Plasma energy, by material and method

bcc Mo
- calculated, r²SCAN: 8.67 eV
- calculated, GGA-PBE: 8.552 eV
- calculated, DFT-LDA: 9.066 eV
- expt.: 5.78 eV (from infrared Drude fit, optical)
- expt.: 7.5 eV
- expt.: 7.2 eV (295 K, Drude fit)

body-centered cubic Rb
- calculated, GGA-PBEsol: 3.805 eV
- calculated, r²SCAN: 3.82 eV
- calculated, GGA-PBE: 3.801 eV
- expt.: 3.65 eV (from optical plasma edge, core polarisation neglected)

PdTe2 (P-3m1)
- calculated, GGA-PBEsol: 5.76 eV
- calculated, r²SCAN: 5.331 eV
- calculated, DFT-LDA: 5.907 eV
- expt.: 4.5 eV (roughly, in the basal plane, at a low temperature, from the optical conductivity's spectral weight, on a single crystal)

LaAgSb2 (P4/nmm)
- calculated, r²SCAN: 4.5 eV
- calculated, r²SCAN+rVV10, from the Fermi surface: 4.37 eV
- calculated, PBEsol + spin-orbit coupling: 4 eV
- expt.: 5.01 eV (single crystal, in the basal plane, 295 K, reflectivity)

Pb (Fm-3m)
- calculated, GGA-PBEsol: 9.452 eV
- calculated, r²SCAN: 9.43 eV
- calculated, DFT-LDA: 9.415 eV
- expt.: 7.36 eV (Drude fit by eye to infrared optical constants)

W (Im-3m)
- calculated, GGA-PBE: 7.434 eV
- calculated, r²SCAN: 7.514 eV
- calculated, GGA-PBEsol: 7.771 eV
- expt.: 6.2 eV (295 K, Drude fit)
- expt.: 6.4 eV

Pt (Fm-3m)
- calculated, GGA-PBEsol: 8.882 eV
- calculated, r²SCAN: 8.85 eV
- calculated, GGA-PBE: 8.485 eV
- expt.: 5.1 eV
- expt.: 6.6 eV (300 K, infrared Drude fit)

Ta2Se8I (I422)
- calculated, r²SCAN+rVV10: 1.4 eV
- expt.: 1.2 eV (along c)

C40 NbSi2 (P6222)
- calculated, r²SCAN, from the Fermi surface: 3.44 eV
- calculated, r²SCAN+rVV10, from the optical spectrum: 3.45 eV
- calculated, r²SCAN: 3.47 eV
- expt.: 2.3 eV (optical)

GdP (Fm-3m)
- calculated, r²SCAN: 1.49 eV
- expt.: 1.53 eV (rocksalt, single crystal, 298 K, free-carrier part, interband transitions subtracted, reflectivity)

tetragonal V5Si3
- calculated, r²SCAN, from the Fermi surface: 1.99 eV
- calculated, r²SCAN: 2.14 eV
- expt.: 2.9 eV (Drude fit to optical constants)

layered perovskite Sr2RuO4
- calculated, r²SCAN: 2.5 eV
- calculated, r²SCAN, from the Fermi surface: 2.5 eV
- expt.: 3.4 eV (in the basal plane, the total of two Drude terms, at 290 K, by reflectivity and ellipsometry, on a single crystal)

La3Ni2O7-2222 (Cmcm)
- calculated, r²SCAN+U: 1.87 eV
- expt.: 0.478 eV (in the basal plane, 150 K, ab-plane reflectivity)

Ca2N (R-3m)
- calculated, PBE+D3(BJ): 2.666 eV
- calculated, DFT-LDA: 2.748 eV
- calculated, GGA-PBEsol: 2.69 eV
- expt.: 2.78 eV (Drude-Lorentz fit to reflectivity)

Ni2Si (Pnma)
- calculated, r²SCAN: 4.4 eV
- calculated, r²SCAN, from the optical spectrum: 4.42 eV
- calculated, r²SCAN, from the Fermi surface: 4.38 eV
- expt.: 2.4 eV (optical)

NiSi2 (Fm-3m)
- calculated, GGA-PBEsol: 5.541 eV
- calculated, DFT-LDA: 5.642 eV
- calculated, r²SCAN: 5.36 eV
- expt.: 4.6 eV